Ra<sub>2</sub>Sn (Fm-3m, no. 225), (110) surface plane, 9.0-Å-thick slab | r2SCAN | computed electronic band gap 0.00 eV
TiPt<sub>5</sub> (Cmmm, no. 65), (100) surface plane, 9.7-Å-thick slab | HISS | computed electronic band gap 0.00 eV
Sc<sub>3</sub>IrGa<sub>2</sub>Al<sub>3</sub> (P-62m, no. 189), (10-10) surface plane, 11.5-Å-thick slab | HSE06 | computed electronic band gap 0.00 eV
Mn<sub>2</sub>Pt<sub>5</sub>Zn, (100)-cut slab, ≈8-Å-thick layer, film plane {110} in the underlying cubic frame, outermost Mn exchanged for V | BEEF-vdW | computed electronic band gap 0.00 eV
MoRu2 (P63/mmc), (0001) surface, 6.5 Å film | HSEsol | computed electronic band gap 0.00 eV
MgRhZn, (001)-cut slab, approximately 14 Å thick, indexed in the ordered unit cell, with Ag on the outermost Mg sites | HSE06 | computed electronic band gap 0.00 eV
BaNiGe<sub>2</sub> (R-3m, no. 166), (11-20) surface plane, 6.1-Å-thick slab | HSE06 | computed electronic band gap 0.00 eV
BiSbSe<sub>2</sub>Te (R3m, no. 160), two-dimensional crystal, layer count 1 | r2SCAN+D3(BJ) | computed electronic band gap 1.14 eV; vs measured: bulk BiSbSe2Te (tetradymite solid solution, R-3m): band gap 0.3 eV (77 K, scanning tunneling spectroscopy)
TaNb6Mo2 (C2/m), (100) surface, 14.6 Å film | HSE06 | computed electronic band gap 0.00 eV
Hf<sub>3</sub>MoRu<sub>2</sub> (P4/mmm, no. 123), (110) surface plane, 6.8-Å-thick slab | HSE06 | computed electronic band gap 0.00 eV
CaGa<sub>2</sub>SnO<sub>6</sub> (R-3, no. 148) | evGW0@PBEsol | computed electronic band gap 5.51 eV
SrB<sub>2</sub>C<sub>2</sub>, (100)-cut slab, film thickness ca. 8 Å, Miller indices {110} in the underlying tetragonal lattice, Ga substitution at the outermost B positions | MGGAC | computed electronic band gap 0.00 eV
Cs<sub>2</sub>HfBr<sub>5</sub>I (I4mm, no. 107) | HSE06 | computed electronic band gap 3.89 eV
Y<sub>4</sub>Ru<sub>3</sub>Ni, (100)-cut slab, ≈7-Å-thick layer, film plane {110} in the underlying cubic frame, outermost Ni exchanged for Pd | HSE06 | computed electronic band gap 0.00 eV
MnRhTe, (110)-cut slab, approximately 11 Å thick, indexed in the ordered unit cell, with Fe on the outermost Mn sites | HSE06 | computed electronic band gap 0.00 eV
In<sub>4</sub>GaP<sub>4</sub>As (Imm2, no. 44), (100) surface plane, 8.2-Å-thick slab | HSE06 | computed electronic band gap 1.79 eV
PbSnS2, (10-10) film, about 8 Å thick ({211} on the underlying cubic axes) | N12-SX | computed electronic band gap 0.85 eV
ZrSnS<sub>3</sub>Se (Pmn2<sub>1</sub>, no. 31), two-dimensional crystal, 3 ML | rVV10 (remark: doubtful: the gap is so narrow that the bands may be crossed or inverted) | computed electronic band gap 0.09 eV
SnGeTe<sub>3</sub> (Ima2, no. 46), (010) surface plane, 6.3-Å-thick slab | HSE12 | computed electronic band gap 0.00 eV
SrLa<sub>3</sub>Zn<sub>2</sub> (P4/mmm, no. 123) | HSE06 | computed electronic band gap 0.00 eV
MgY<sub>2</sub>Sc (P4mm, no. 99), (110) surface plane, 12.4-Å-thick slab | HISS | computed electronic band gap 0.00 eV
Nb<sub>3</sub>MoCo<sub>2</sub>Cu<sub>2</sub> (P4mm, no. 99) | PBEsol+DMFT | computed electronic band gap 0.00 eV
ordered Sn<sub>0.25</sub>Si<sub>0.75</sub> (Imm2, no. 44), (010) surface plane, d<sub>slab</sub> = 6.6 Å, hydrogen termination | N12-SX | computed electronic band gap 1.51 eV
ordered Hf<sub>1.5</sub>Zr<sub>0.5</sub>Pd (P4mm, no. 99), (110) surface plane, 9.3-Å-thick slab | HSE06 | computed electronic band gap 0.00 eV